crystal; space group; case; method; remark; result; measured
NbCuF6; R-3, #148; -; HSE06; -; theoretical band gap 1.9 eV; -
Ga2Mn; P4/mmm, #123; -; r2SCAN; -; "shear modulus G 47 GPa; Young's modulus E 116 GPa"; -
Bi2AgPt; P-3m1, #164; (10-10) facet; r2SCAN+rVV10; -; work function 4.2 eV; -
Cs2PBr5; I4mm; -; r2SCAN; -; total magnetic moment per atom 0.0 μ_B/atom; -
CdMg4O5; C2/m, #12; -; r2SCAN; -; total magnetic moment per atom 0.0 μ_B/atom; -
CuNb2Si2; P4/mbm, #127; -; r2SCAN+rVV10; -; incompressibility 188 GPa; -
PtTi3; Pm-3n, #223; -; r2SCAN; the magnetic order is undecided; "maximum local magnetic moment 0.42 μB; saturation magnetic polarisation J_s 0.09 T; absolute value of the spin polarization at E_F 3 %; energetic preference for ferromagnetism over the lowest-lying alternative ordering -8.4 meV per magnetic atom"; -
Bi2Ba4O9; P-1, #2; -; GW (G₀W₀@r2SCAN); -; theoretical band gap 2.5 eV; -
CdS2O3·2H2O; P21/c, #14; -; r2SCAN+rVV10; -; total magnetic moment per atom 0.0 μ_B/atom; -
SnPdSr; Pnma, #62; nonmagnetic calculation; r2SCAN; -; ΔE_f -0.8 eV atom⁻¹; -
BiPd4Li3; I4/mmm, #139; -; r2SCAN; -; incompressibility 89 GPa; -
η-carbide Mn3Mo3C; -; -; r2SCAN; -; total magnetic moment per atom 0.4 μ_B/atom; -
CaC2O2N2; R3c, #161; -; diffusion Monte Carlo on cohesion (with LDA's fixed nodes, against r2SCAN); -; DMC correction to the cohesive energy -0.05 eV atom⁻¹; -
CsCO2F; P21/m, #11; -; r2SCAN; -; total magnetic moment per atom 0.0 μ_B/atom; -
Ba3Sb2P; P-62m, #189; (10-12) facet; r2SCAN; -; specific surface energy 0.6 J/m²; -
BiNaO2; C2/c, #15; -; r2SCAN; -; "ΔE for O2 release 4.54 eV per molecule; relative mass loss Δm/m_0 for the first O2 release step 6.1 %"; -
Al8Mn4Y; I4/mmm, #139; (100) facet; r2SCAN; -; specific surface energy 1.6 J/m²; -
NiBaN; Pnma, #62; -; r2SCAN; -; total magnetic moment per atom 0.0 μ_B/atom; -
kagome Sn2Fe3; -; -; PBEsol+DMFT at 600 K with a fixed double counting; -; "relative DMFT spectral weight of the magnetic ions at the poorer gap edge (taken as 0 for no gap or a gap set by a wide band) 0.00 %; average long-lived magnetic moment of the Fe atoms from DMFT 1.71 μB"; -
CS2O3F2; P3121, #152; -; r2SCAN+D4; -; "shear modulus G 11 GPa; Young's modulus E 26 GPa"; -
Pd3Cu5; Cmmm; -; r2SCAN; -; mass of S taken up in step 1 relative to initial sample mass 6.7 %; -
Al2SbP; I-42d; -; r2SCAN; -; incompressibility 71 GPa; -
Al9Co2Sc3; Immm, #71; -; r2SCAN; -; average volume per atom 16 Å³/atom; -
BaLa2H7; I4/mmm; -; r2SCAN; -; incompressibility 53 GPa; -
Cs2Te2; P63/mmc, #194; -; r2SCAN; -; incompressibility 9 GPa; -
zinc-blende MgS; -; -; r2SCAN; -; incompressibility 60 GPa; MgS (Fm-3m): bulk modulus 78.9 GPa (powder, high-pressure equation of state)
Na3AsS4; I-43m, #217; -; HSE06; -; theoretical band gap 2.7 eV; -
Sc5Te4; I4/m, #87; (210) facet; r2SCAN; -; work function 3.2 eV; -
BiAgP2S6; P-1, #2; -; r2SCAN+rVV10; -; "shear modulus G 18 GPa; Young's modulus E 44 GPa"; -
VNb2GaO8; P21212, #18; -; r2SCAN; -; average volume per atom 11 Å³/atom; -
Sc2Ba3O5Cl2; I4/mmm, #139; -; diffusion Monte Carlo on cohesion (with LDA's fixed nodes, against r2SCAN); -; DMC correction to the cohesive energy -0.09 eV atom⁻¹; -
PdBaS2; Cmcm, #63; -; r2SCAN; -; average volume per atom 26 Å³/atom; -